Calculated properties

Compound	Symmetry	Method	Remark	Result	experiment
AgHg2GaS4	I-42m	HSE06 with spin-orbit coupling	-	difference between the direct and fundamental band gaps (HSE06+SOC) 0.00 eV; decrease in the HSE06 bandgap on including SOC 0.01 eV	-
Th6Mn23-type Zr6Fe23	-	r2SCAN, quasi-harmonic to first order	-	αV/3 at room temperature (r2SCAN) 9.4 ppm/K; average linear thermal expansion coefficient from 300 to 1000 K calculated with r2SCAN 10.2 ppm/K; r2SCAN-calculated mean Grüneisen constant at room temperature 1.43; αV BT (300 K, r²SCAN) 3.93 MPa/K	-
Rb2HfO3	P21	r2SCAN0	without LO-TO splitting	highest phonon wavenumber at q = 0 (without LO–TO splitting) 818 1/cm	-
La5Bi3Al8O24	R3	a learned potential, harmonic, on a structure that the potential relaxed and DFT didn't	-	MLIP-predicted lowest ω_opt(Γ) (< 0 if imaginary) 39 1/cm; highest Γ-point phonon frequency without LO-TO splitting (machine-learning potential) 777 1/cm; lowest vibrational wavenumber among modes that double the unit cell (machine-learned force field, negative when imaginary) 45 1/cm; largest imaginary phonon frequency from a machine-learning potential (given as negative, 0 if none) 0 1/cm; MLIP maximum phonon frequency 779 1/cm; first moment of the normalised phonon DOS from a machine-learned potential 377 1/cm	-
LiCaBr3Cl2	P21	HSEsol	-	magnetization M 0.00 Bohr magnetons per atom	-
Li2Pd2H3	P4/mmm	isotropic Eliashberg theory in PBEsol	-	isotropic Eliashberg Tc 1.3 K	-
Nb2O3F3	F-43m	r2SCAN, from the Fermi surface	-	⟨ωp⟩ 0.25 eV	-
LaO(O2)	Pmmn	r2SCAN+rVV10	-	volume per atom 13.5 A^3/atom	-
hexagonal ditantalum nitride	P-31m	DFT (r2SCAN)	-	shear modulus of elasticity 162 GPa; Young modulus 412 GPa	Ta2N (P63/mmc): Young's modulus 350 GPa (as-sputtered, less dense than annealed film, on sapphire, nanoindentation)
vanadium(V) oxide	P4/n	hybrid DFT (HSE06)	-	calculated minimum direct energy gap 2.56 eV	V2O5 (Pmmn): smallest direct gap 2.3 eV (powder, diffuse reflectance)
cubic ZnIn2S4	Fd-3m	HSE06 with spin-orbit coupling where it matters, averaged at 300 K, over all directions	-	average hole effective mass (HSE06) 1.53 m_e	-
Nd2SiO5	P21/c	hybrid DFT (HSE06)	4f levels left out	calculated minimum direct energy gap 6.44 eV	-